Simulation summary

We ran r2SCAN meta-GGA on Pb$_{2}$CdTeO$_{6}$ [R$\bar{3}$] and found that its static k value is 46.3.
We ran optB86b-vdW on SrPtP [P$\bar{6}$m2] and found that its net magnetization is 0.00 μ_B/atom.
We ran r2SCAN meta-GGA on LiPdF$_{2}$ [P6$_{3}$/mmc] and found that its ρ is 5.93 g/cm³, its energy relative to competing phases is -1 meV/atom, its cohesive energy is 3.98 eV atom⁻¹ and its total density of states (TDOS) at E$_{F}$ is 0.13 per eV per atom.
When LaAgSe$_{2}$ [P2$_{1}$/c] is calculated with HSE06 hybrid DFT, the calculated E$_{gap}$ is 1.81 eV.
We ran r²SCAN+rVV10 on LiBaBiTe [I4/mmm] (element: Bi) and found that its electric field gradient V$_{zz}$ at the Bi site is -119.10 10²¹ V/m², its asymmetry parameter of the electric field gradient at the bismuth site is 0.24, its ²⁰⁹Bi nuclear quadrupole coupling constant (NQCC) is 1215.3 MHz and its highest Bi-209 NQR transition frequency is 201.6 MHz.
When La$_{2}$In [Cmmm] is calculated with r2SCAN meta-GGA, the ΔE$_{f}$ is -0.43 eV atom⁻¹.
When PbCl2-type SnCl$_{2}$ is calculated with rev-vdW-DF2, the volume is 26.8 Å3/atom. In experiments on it, the volume is 26.49 Å³/atom (diffraction).
When LaNi2Si2 [I4/mmm] is calculated with r2SCAN meta-GGA, the r2SCAN plasma frequency is 4.64 eV, the 300 K resistivity of 8-nm-wide square nanowires calculated with the r²SCAN functional is 26.9 uOhm cm, the ρ$_{ph}$(77 K) from Ziman's formula with r2SCAN is 4.40 uOhm cm, the temperature coefficient of resistivity (TCR) due to electron-phonon scattering at room temperature, calculated with r2SCAN is 0.36 % per K, the r2SCAN Drude scattering time τ at room temperature is 8.6 fs and the ρ$_{max}$/ρ$_{min}$ over crystal directions in r2SCAN is 1.72.
When NaCa2Pt2 [Immm] is calculated with r2SCAN meta-GGA, the ρ is 7.20 g/cm³, the energy relative to competing phases is 60 meV/atom, the cohesive energy is 4.04 eV atom⁻¹ and the total density of states (TDOS) at E$_{F}$ is 0.29 per eV per atom.
We ran r2SCAN meta-GGA on Mg$_{2}$AuAl$_{3}$ [Cmcm] (spin-restricted) and found that its ΔE$_{f}$ is -0.18 eV atom⁻¹.
When ThZrTe$_{2}$ [P4/mmm] is calculated with r²SCAN+rVV10, the net magnetization is 0.00 μ_B/atom.
When RbGa$_{2}$Ge$_{4}$Te$_{2}$ [Cmmm] is calculated with a learned potential, which relaxed it where DFT didn't, the MLFF-relaxed volume is 27.25 Å3/atom, the MLFF formation energy at the MLFF-optimized geometry is -0.324 eV atom⁻¹ and the energy above hull (E$_{hull}$) from relaxation with only a machine learning interatomic potential is 54 meV/atom.